Ti6Al2C (P-3m1), (20-21) surface | DFT (r2SCAN) | surface energy 1.94 J m-2
RuNb8 (I4/mmm, #139) | r2SCAN with the coupling to phonons | Sommerfeld constant from r2SCAN with any spin-orbit coupling correction included 33.60 mJ/(mol K²)
YNaAs4O12 (C2/c, #15) | r2SCAN+rVV10 | mean atomic volume 13.2 Å³/atom
AgZnGaS3 (Cm) | DFT (r2SCAN) | density ρ 4.50 g/cm^3 | formation energy with respect to competing phases 22 meV/atom | cohesive energy of the solid 3.40 eV atom⁻¹
W2ZnCuO8 (P1, #1) | an independent-particle absorption spectrum (r2SCAN+U) | maximum theoretical power conversion efficiency (PCE) of a solar absorber layer 100 nm thick 11.3 %
Ni2CoCa4C5 (C2/m, #12), gap: own, wavelength: 193, period: 100, width: 30, height: 150 | Meep, on r2SCAN+rVV10 | wire-grid extinction ratio (ER) at λ = 193 nm 20.9 dB | WGP transmittance at 193 nm 28 %
CuLaBaS3 (Pnma, #62) | hybrid DFT (HSE06) | calculated min. direct gap 1.92 eV | calculated band-gap energy (incl. SOC) 1.92 eV
Mn3Li2O7 (P-1, #2) | DFT (r2SCAN) | density ρ 4.12 g/cm^3 | formation energy with respect to competing phases 17 meV/atom | cohesive energy of the solid 4.86 eV atom⁻¹
SbSiTe3 (R-3, #148) | HSE06+D3 | calculated E_g 0.71 eV [experimental value: band gap = 0.6 eV (powder, optical absorption edge)]
ZrPbO4 (P21, #4) | DFT (r2SCAN) | density ρ 7.87 g/cm^3 | cohesive energy of the solid 5.61 eV atom⁻¹
C40 TaSi2 (P6422), (11-20) surface | r2SCAN+rVV10 | surface energy 2.55 J m-2
cassiterite (tin dioxide) | DFT (r2SCAN) | mean atomic volume 12.1 Å³/atom [experimental value: volume = 11.92 Å³/atom (diffraction)]
tetragonal WSi2 (I4/mmm) | DFT (r2SCAN) | shear modulus 208 GPa | E-modulus 482 GPa [experimental value: shear modulus = 204 GPa, Young's modulus = 438 GPa (tetragonal)]
orthorhombic lanthanum lutetium oxide | HSEsol | formation enthalpy -3.69 eV atom⁻¹
Mg2Ge2As3P (C2) | r2SCANh | total (electronic + ionic) dielectric constant 11.0
SnZnSrSe4 (Ama2, #40) | hybrid DFT (HSE06) | calculated min. direct gap 2.68 eV | calculated band-gap energy (incl. SOC) 2.56 eV [experimental value: SnZnSrSe4 (orthorhombic): band gap = 2.14 eV]